DFT results

## In2 Te3, 2D slab, 180°-twisted bilayer, Te-on-Te stacking
DFT (LDA) results
work function Φ: 5.51 eV

## Te2 W1, 2D slab, parallel bilayer, Te-on-Te stacking
hybrid DFT (HSE06) results
remark: doubtful: the step to a band edge, which was taken from another method's bands, may not hold here
calculated band gap: 1.61 eV

## cubic Co1 Mo1 Ta2 (Fm-3m)
PET-OMat-S (machine-learned potential) results
volume per atom: 15.7 Å³ per atom

## orthorhombic ordered PtGe<sub>0.5</sub>Si<sub>0.5</sub> (Pmc2<sub>1</sub>)
TPSS results
heat of formation: -0.54 eV per atom

## tetragonal Ge1 Pt2 Si1 Ti2 (P-4m2)
PET-MAD-S 1.6+D3(BJ) (machine-learned potential) results
heat of formation: -1.00 eV per atom

## Ba2CuO2Br (R-3m)
DFT (LDA) results
length of lattice vector a: 4.236 Å
cell parameter along the c axis: 28.52 Å
mass density: 5.060 g/cm^3
average nearest-neighbor distance: 2.290 Å
Ba–neighbour distance averaged over the 3 closest atoms: 2.537 Å
experiment: a = 4.281, c = 29.417 Å (diffraction)

## orthorhombic Al1 As2 Ga2 In1 N2 (Pmm2), superlattice, 2/2 stacking
SCAN results
calculated band gap: 0.00 eV

## S1 Ta1 Te1, 2D slab, parallel bilayer, S-on-S stacking
PBE+D3(BJ) results
calculated band gap: 0.00 eV

## tetragonal Ba1 Nb1 O6 Sr1 Ti1 (P4/mmm), superlattice, 2/2 stacking
DFT-PBE results
remark: doubtful: the k-mesh, or the interpolation on it, may be too coarse
density of states within about 0.4 eV of the Fermi energy: 0.206 states/eV per atom

## YNbO4 (I-4m2)
MACE-MPA-0 (machine-learned potential) results
heat of formation: -3.17 eV per atom

## tetragonal Hg1 Se4 Si1 Zn1 (I-4)
PBE+D3(BJ)+U results
harmonic average of the effective mass of holes over crystal directions: 0.577 m_e

## orthorhombic O1 Se1 Tl1 Y1 (Pmm2)
MACE-MPA-0 (machine-learned potential) results
heat of formation: -1.72 eV per atom

## S2 Sn1, 2D slab, bilayer, parallel stacking, S above subsurface S
DFT (LDA) results
ionization energy: 6.90 eV

## cubic perovskite LaTiO<sub>3</sub>
DFT-PBEsol results
mass density: 6.537 g/cm^3
average nearest-neighbor distance: 2.115 Å
length of lattice vector a: 3.907 Å
Ti–neighbour distance averaged over the 6 closest atoms: 1.954 Å
experiment: a = 3.92 Å (diffraction)

## monoclinic Cd3 S2 Se1 Te1 Zn1 (Pm), superlattice, 2/2 stacking
DFT-PBE results
calculated band gap: 0.25 eV

## tetragonal Co1 Cr1 Mn1 Rh1 (P4/mmm), superlattice, 2/2 stacking
PET-OMat-S (machine-learned potential) results
bulk modulus K: 197 GPa

## orthorhombic Ge1 Pd1 Pt1 Si1 Ti2 (Pmm2), superlattice, 1/1 stacking
WC results
remark: doubtful
electron effective mass m*: 0.82 m_e

## NiBr2, sheet, two layers, parallel, Br over Ni
PBE+D3(BJ) results
ionization energy: 5.91 eV

## Br1 P1 Zn2, 2D slab, bilayer, one layer rotated by 180°, Br directly above Zn
PBE+D3(BJ) results
remark: doubtful: the gap is so narrow that the bands may be crossed or inverted
calculated lowest direct band-gap energy E<sub>dir</sub>: 0.082 eV

## monoclinic Ge1 Pd1 Pt1 Si1 (Pm)
DFT-PBEsol results
density of states within about 0.4 eV of the Fermi energy: 0.271 states/eV per atom

## ordered In<sub>0.5</sub>Ga<sub>0.5</sub>Se, 2D slab, parallel bilayer, Se-on-Se stacking
hybrid DFT (HSE06) results
calculated band gap: 2.00 eV

## S2 W1, 2D slab, parallel bilayer, S-on-S stacking
LDA (VWN) results
calculated band gap: 1.61 eV

## Hf1 S1 Te1, 2D slab, bilayer, one layer rotated by 180°, Te directly above Hf
PBE+D3(BJ) results
density of states within about 0.2 eV of the Fermi energy: 0.220 states/eV per atom
adhesion energy between the two layers: 0.378 J m-2

## ScRu3C (Pm-3m)
MS2 results
remark: doubtful: it includes the strain energy of another functional's geometry
heat of formation: -0.24 eV per atom

## monoclinic Pd1 Pt3 Si4 (Pm)
DFT-PBE results
density of states within about 0.4 eV of the Fermi energy: 0.245 states/eV per atom

## ZrWN2 (P-3m1), 1 + 1 superlattice
DFT-PBE results
density of states within about 0.4 eV of the Fermi energy: 0.321 states/eV per atom

## Ru
DFT-PBEsol results
density of states within about 0.4 eV of the Fermi energy: 0.807 states/eV per atom
intraband plasma frequency ω<sub>p</sub> (isotropic average): 8.907 eV
free-carrier plasma energy in the ab plane: 8.557 eV
ħω_p,c: 9.567 eV
direction-averaged ρλ: 4.581 10⁻¹⁶ Ω m²
ρ<sub>0λ</sub> within the basal plane: 5.123 10⁻¹⁶ Ω m²
experiment: Ru (P63/mmc): product of resistivity and mean free path 5.06 10⁻¹⁶ Ω m² (film, by Fuchs' model, Fuchs-Sondheimer fit of resistivity against thickness)

## O1 Tl2, 2D slab, 180°-twisted bilayer, Tl-on-Tl stacking
HSE06@PBE results
calculated lowest direct band-gap energy E<sub>dir</sub>: 1.111 eV

## orthorhombic ordered PdSn<sub>0.5</sub>Ge<sub>0.5</sub> (Pmn2<sub>1</sub>)
DFT (r2SCAN) results
heat of formation: -0.46 eV per atom

## CoNiSi4 (P4/mmm), 1 + 1 superlattice
DFT-PBEsol results
calculated band gap: 0.00 eV

## InGa2AlAs2P2 (Pm), 3 + 3 superlattice
PET-OMAD-S (machine-learned potential) results
volume per atom: 22.8 Å³ per atom

## orthorhombic As1 Mg3 P1 (Cmme), superlattice, 1/1 stacking
MACE-MPA-0+D3(BJ) (machine-learned potential) results
heat of formation: -0.46 eV per atom